With vdW-DF2, we obtain for Co3Al2Si3O12 (Ia-3d) an elastic constant C33 of 268 GPa, an elastic constant C44 of 76.5 GPa and an elastic constant C66 of 76.5 GPa.
As measured, TiN (Fm-3m) has a C44 of 170 GPa (cubic). With r²SCANh, we obtain for the titanium nitride TiN an elastic constant C33 of 639 GPa, an elastic constant C44 of 187 GPa and an elastic constant C66 of 187 GPa.
With vdW-DF-cx, we obtain for 3R-AgGaO2 an elastic constant C33 of 429 GPa, an elastic constant C44 of 13.3 GPa and an elastic constant C66 of 77.7 GPa.
Calculations on corundum-type Ti2O3 (R-3c) with GGA-PBEsol yield an elastic constant C33 of 331 GPa, an elastic constant C44 of 95.8 GPa and an elastic constant C66 of 86.1 GPa.
Calculations on CoF2 (P42/mnm) with r²SCANh yield an elastic constant C33 of 214 GPa, an elastic constant C44 of 40.0 GPa and an elastic constant C66 of 93.9 GPa.
Experimentally, YMg (Pm-3m) has a C44 of 39 GPa. Calculations on CsCl-type YMg with BLYP yield an elastic constant C33 of 47.2 GPa, an elastic constant C44 of 33.1 GPa and an elastic constant C66 of 33.1 GPa.
Experiment gives CuCrO2 (R-3m) a C33 of 470 GPa (experimental value quoted from Aktas et al.). Calculations on delafossite CuCrO2 with AM05 yield an elastic constant C33 of 498 GPa, an elastic constant C44 of 33.6 GPa and an elastic constant C66 of 52.1 GPa.
Calculations on PbFeO(BO3) (Pnma) with PBE0 yield an elastic constant C33 of 106 GPa, an elastic constant C44 of 66.8 GPa and an elastic constant C66 of 49.6 GPa.